orthorhombic In2NZn in Cmcm, orthorhombic by PBEsol → volume 16.6 Å³ per atom
tetragonal Co4LiSi2Ti in P4/mmm, tetragonal by PET-OMat-S (machine-learned potential) → volume 11.0 Å³ per atom
orthorhombic TiNi (nickel titanium) in Cmcm, orthorhombic by EAM (force field) (remark: doubtful: it relaxed to a cell whose proportions differ from the given one's by over 8%) → volume 14.3 Å³ per atom; vs experimental value: TiNi (P21/m): volume 13.68 Å³/atom (diffraction)
trigonal Ba3CoCu2La6 in P-31m, trigonal by HISS → volume 41.1 Å³ per atom
orthorhombic PSSc2 in Pmmn, orthorhombic by PBEsol → volume 17.6 Å³ per atom
monoclinic AlCuSTe in Cc, monoclinic by WC → volume 22.3 Å³ per atom
BaMgPt2Al in I-4m2 by PBEsol → volume 21.2 Å³ per atom
trigonal Br6IrNaRb2 in P-3m1, trigonal by r2SCAN+SOC → volume 33.5 Å³ per atom
Ca3Sn2PbHg3O6Cl6 in Cm by HSE06 → volume 20.8 Å³ per atom
tetragonal NbRh2Zn in I4/mmm, tetragonal by r2SCAN+D3(BJ)-ATM → volume 14.5 Å³ per atom
orthorhombic ordered Ta0.5Nb0.5VNi6 in Fmm2, orthorhombic by r2SCAN → volume 11.5 Å³ per atom
orthorhombic GeIr in Pnma, orthorhombic by r2SCAN → volume 15.6 Å³ per atom; vs experimental value: volume 15.37 Å³/atom (diffraction)
orthorhombic CaO2Zn in Pnma, orthorhombic by HSE06 → volume 12.0 Å³ per atom
cubic In3Se4 in Fd-3m, cubic by HSE06 → volume 27.7 Å³ per atom
SrCe2Au6Ge6 in Fmmm by PBEsol → volume 20.3 Å³ per atom
tetragonal AgAl6 in I4/mmm, tetragonal by r2SCAN+D4 → volume 15.9 Å³ per atom
tetragonal CaN4Si2Zn in I-4, tetragonal by r2SCAN → volume 11.3 Å³ per atom
Ag4CdHgBr8 in Amm2 by HSE06 → volume 34.3 Å³ per atom
tetragonal AgAuSb2Sn2 in P-4m2, tetragonal by optB88-vdW → volume 27.4 Å³ per atom
L12 CrPt3 by r2SCAN → volume 14.8 Å³ per atom; vs experimental value: volume 14.52 Å³/atom (diffraction)
monoclinic As2Ba3In2P2 in Cm, monoclinic by SevenNet-0 (machine-learned potential) → volume 31.5 Å³ per atom
rhombohedral Ag3PS3 in R3c, rhombohedral by r2SCAN → volume 21.1 Å³ per atom
CuFe2S3 in Pnma by PBEsol → volume 14.6 Å³ per atom
monoclinic Al2MoNbW12 in C2/m, monoclinic by r2SCAN+SOC → volume 15.8 Å³ per atom